Calculated properties

With r2SCAN+U, we obtain for Mg19CoO20 [P4/mmm] a net magnetization of 0.00 μB per atom.
Calculations on Sn₄Ag₃KGe₃Si₃As₁₂ [#1] with AMSET without the carriers' screening of phonons (r2SCAN's bands fitted to HSE06's, with spin-orbit coupling) yield an AMSET-calculated hole mobility μh at 300 K of 90 cm2/V·s, a peak thermoelectric power factor (PF) for holes calculated with AMSET at 300 K of 18.7 μW/(cm K²), a Seebeck coefficient calculated with AMSET at 300 K and a hole concentration of 10¹⁹ cm⁻³ of 333 μV K⁻¹, a figure of merit zT at 300 K and optimal hole doping, using an assumed value of κl of 0.43, an AMSET-calculated p-type mobility at 300 K along the axis with the second-highest mobility of 68 cm2/V·s and an intrinsic hole–polar-phonon scattering rate at 300 K of 27.5 per ps.
With rev-vdW-DF2, we obtain for BiAsTe₂S [#160] an E_form of -0.14 eV/atom.
Calculations on CsNaY3(O2)F9 [Amm2] with BSE on r2SCAN yield an O K-edge linear dichroism of 17.31 Mb and a Bethe-Salpeter exciton binding energy Eb of the first O 1s absorption peak of 5.7 eV.
Calculations on Pt₂K₂Ge [#164] with r2SCAN meta-GGA yield an incompressibility of 18 GPa.
With r2SCAN meta-GGA, we obtain for the (001) PbZnP₈ surface [#129] a specific surface energy of 0.25 J/m2.
With r2SCAN meta-GGA, we obtain for the (11-22) Hg₄CaBa surface [#191] a specific surface energy of 0.59 J/m2.
Calculations on NbO₂ [#60] with r2SCAN+rVV10 yield an E_form of -2.76 eV/atom. Measurements on NbO2 (I41/a) find a formation enthalpy of -194 kcal/mol (298 K).
Calculations on PdCa₉ [#162] with r2SCAN meta-GGA yield an incompressibility of 19 GPa.
Calculations on W₂V₂O₁₁ [#12] with r2SCAN+U yield a clamped-ion dielectric permittivity ε(∞) of 5.38, a wavenumber of the softest optical phonon of 11 1/cm, a max. Gamma-point phonon frequency (incl. LO/TO splitting) of 1068 1/cm, a refractive index for light polarised along the slowest principal axis of 2.49 and a largest principal value of Z*(W) of 10.97 e.
Calculations on Nb₂B [#63] with r2SCAN meta-GGA yield an elastic shear modulus of 109 GPa and an E-modulus of 281 GPa.
With r2SCAN+rVV10, we obtain for the (0001) Mo₁₆S₃₁ surface [#160] a specific surface energy of 0.19 J/m2.
Calculations on ZnGeO3 [Pnma] with r2SCAN meta-GGA yield a net magnetization of 0.00 μB per atom.
With r2SCAN meta-GGA, we obtain for Sn₂Sr₃O₇ [#36] a cell volume per atom of 14.2 A^3/atom. Experiment gives Sn2Sr3O7 (Cmcm) a volume of 14.12 Å³/atom (diffraction).
Calculations on TiPb₂O₆ [#60] (temperature: 300, grain: 50) with Boltzmann equation in PET-MAD, on a structure that the potential relaxed and DFT didn't yield an isotropic average of the lattice thermal conductivity κl at 300 K from MLP-based BTE calculations of 4.34 W/mK, a largest eigenvalue of the κl tensor at 300 K (MLIP + BTE) of 4.95 W/mK, a lowest principal lattice thermal conductivity (LTC) at 300 K from a phonon BTE calculation with a machine learning potential (MLP) of 3.21 W/mK, a lattice thermal conductivity anisotropy ratio κ_max/κ_min at 300 K (BTE, machine-learned potential) of 1.54, a mean phonon thermal conductivity κph at 300 K for isotopically pure material (Boltzmann transport, machine-learned force field) of 4.34 W/mK and a phonon ⟨Γ/ω⟩ at 300 K (MLIP, BTE) of 2.23 %.
Calculations on InZnHgCuTe₄ [#82] with r2SCAN meta-GGA yield an incompressibility of 47 GPa.
Calculations on NiPbNa₂O₄ [#57] with r2SCAN+U yield a largest atom-resolved magnetic moment of 1.70 Bohr magnetons, a volume magnetization μ0M of 0.00 T and a FM stabilisation energy against the most favourable competing order of -2 meV per magnetic atom.
With r2SCAN, of the electrons alone, at long wavelengths, we obtain for InSb₂S₄I [#12] an optical anisotropy Δn of 0.546 and an optical index n of 3.165.
Calculations on UIn₂N₄ [#227] with r2SCAN meta-GGA yield a cell volume per atom of 14.4 A^3/atom.
With HSEsol, we obtain for GeTeO₅ [#15] a calculated bandgap energy of 3.93 eV.
With G0W0 from r2SCAN (with r2SCAN's spin-orbit coupling added), we obtain for Al₂Ge₄O₉ [#146] a smallest direct bandgap in single-shot GW (G₀W₀) with spin–orbit effects of 5.66 eV and a smallest vertical gap minus band gap by single-shot GW including spin-orbit effects of 0.00 eV.
With r2SCAN meta-GGA, we obtain for the (100) W₂HfN₄ surface [#58] a specific surface energy of 2.32 J/m2.
Calculations on Ba4Zn4Sn18Ge [I-43m] (temperature: 300) with Boltzmann equation in r2SCAN yield an average phonon linewidth-to-frequency ratio at 300 K from the Boltzmann transport equation with r2SCAN of 1.82 %.
Calculations on Pd₃CuO₄ [#58] with r2SCAN+U yield a FM stabilisation energy against the most favourable competing order of -9 meV per magnetic atom.
With Ziman's formula (on r2SCAN's electron-phonon coupling, with PBEsol's spin-orbit correction), we obtain for MoTaCN [#25] (spin-orbit: if heavy) a (1/ρ)(dρ/dT) of the phonon-limited resistivity at 300 K in r2SCAN with any SOC correction of 0.505 % per K.
With r2SCAN meta-GGA, we obtain for SnCu₄As₄P₆ [#160] a cell volume per atom of 20.3 A^3/atom.
With HSE06 hybrid DFT, we obtain for Pd₃CaO₄ [#223] a calculated bandgap energy of 0.34 eV. In the lab, it shows a band gap of 0.12 eV (NaPt3O4-type, optical spectroscopy).
With r2SCAN, from the Fermi surface, we obtain for Sn₄As [#166] a ⟨ħω_p⟩ of 6.36 eV.
With r2SCAN meta-GGA, we obtain for Sr₂Al₂TiGeO₁₂B₂ [#148] a cell volume per atom of 11.7 A^3/atom.
Calculations on Ti₃Bi₄O₁₂ [#220] (temperature: 300) with HSE06 hybrid DFT yield a HSE06 lattice thermal conductivity κ_lat in the c direction at 300 K from the phonon Boltzmann equation of 1.56 W/mK.
With HSE06 hybrid DFT, we obtain for NbTiLa₂O₃N₃ [#146] a calculated bandgap energy of 2.43 eV.
With HSE06 hybrid DFT, we obtain for RhTiLiSi [#216] a calculated direct band gap of 2.33 eV.